Calculated properties

DFT-PBEsol run on MnTe (P63/mmc), +1.2% biaxial strain in the (0001) plane finished: atomic volume = 21 A^3/atom; vs experiment: unstrained MnTe (Fm-3m): volume = 26.73 Å³/atom (diffraction)
DFT-PBE run on O2 Si1 (Fd-3m), biaxially strained by -2% in the (110) plane finished: atomic volume = 17 A^3/atom; vs experiment: unstrained O2 Si1 (Fd-3m): volume = 15.04 Å³/atom (diffraction)